DFT results

## LaPd2Pb in P4/mmm
DFT (PBEsol) results
remark: doubtful: the cell and its end members may not have kept one structure
alloy formation enthalpy from the Pm$\bar{3}$m parent compounds LaPb$_{3}$ and LaPd$_{3}$: 140.1 meV/atom

## rock-salt lithium fluoride, +0.5% biaxial strain in the (111) plane
PBEsol+D3(BJ) results
conduction-band effective mass: 0.88 mₑ

## barium hydride iodide (BaHI) in P4/nmm, #129
HSE06@PBE results
calculated VBM–CBM gap: 3.4 eV

## Al-La compound Al$_{2}$La in Fd$\bar{3}$m, #227, on the lattice of Mg2La
DFT (PBE) results
density of electronic states g(E) within roughly 0.2 eV on either side of the Fermi level: 0.771 states/eV per atom

## TaW2 in I4/mmm
DFT (PBEsol) results
phonon-limited in-plane resistivity ρ$_{ab}$ at room temperature: 3.358 micro-ohm cm
phonon-induced electrical resistivity in the c direction at room temperature: 4.011 micro-ohm cm
electron-phonon coupling parameter: 0.153
electron mean free path at room temperature: 29.04 nm

## AlBAs2 in P-4m2, at 4 GPa
DFT (PBEsol) results
lattice constant a: 3.597 angstrom
c: 5.366 angstrom
mass density: 4.489 g/cm^3
mean nearest-neighbor separation: 2.187 angstrom
min. As–1NN distance: 2.124 angstrom
d$_{max}$ from As to its first coordination shell: 2.376 angstrom

## omega-phase titanium, at 8 GPa
DFT (PBEsol) results
average volume per atom: 16 Å³/atom
experiment: Ti (P63/mmc) at ambient pressure: volume 17.66 Å³/atom (diffraction)

## KF in Fm-3m, at 10 GPa
DFT (PBE) results
remark: doubtful
direction-averaged CLTE at room temperature: 12.46 ppm/K
mean Gruneisen parameter ⟨γ⟩ (300 K): 1.182
experiment: KF (Fm-3m) at ambient pressure: Grüneisen parameter 1.45 (298 K, thermal expansion); KF (rock-salt, Fm-3m) at ambient pressure: linear thermal expansion coefficient 31 10⁻⁶/K